r²SCAN+U predicts that Ca4Fe14O25(11-21) surface in P321 has a γ_surf of 1.27 J m⁻².

DFT-r2SCAN predicts that NaTi3N4 in R-3m has a formation energy per atom of -1.60 eV per atom.

DFT-r2SCAN predicts that Ca3La2Th4Sb9 in Immm has an energy above the convex hull of competing phases of 3 meV/atom.

DFT-r2SCAN predicts that ordered Zr0.5Ti1.5C in P-3m1 has a surface energy of the most stable facet and termination of 1.47 J m⁻² and a Φ (lowest-energy face, lowest-energy termination) of 3.73 eV.

DFT-r2SCAN predicts that Al18AsN17 in I-42d has a G of 120 GPa and an elastic modulus of 299 GPa.

r²SCAN+rVV10 predicts that Ag2SiAs2 in I-42d has a G of 27 GPa and an elastic modulus of 72 GPa.

DFT-r2SCAN predicts that Ca2ScAlO5(100) surface in Pnma has a γ_surf of 1.45 J m⁻².

DFT-r2SCAN gives Y4Ga2O9 in P21/c a formation energy per atom of -3.28 eV per atom.

HSE06, as a correction to r²SCAN+rVV10 gives ordered Mg0.75Zn0.25Te(11-20) surface in P3m1 an ionisation potential at the HSE06 level of 5.55 eV and an E_vac − EC (HSE06) of 4.42 eV.

DFT-r2SCAN predicts that WOsIr2 in Cmcm has a ρ of 21.85 g/cm3, an energy above the convex hull of competing phases of -12 meV/atom, a cohesion energy of 7.91 eV per atom and a density of states at the Fermi level of 0.40 per eV per atom.

DFT-r2SCAN predicts that SrLa2TaS6Cl in P21 has a formation energy per atom of -2.07 eV per atom.

When PrCoO3 (Pnma) is measured, the volume is 10.89 Å³/atom (diffraction). DFT-r2SCAN predicts that perovskite PrCoO3 in Pnma has a mean atomic volume of 10.9 Å^3/atom.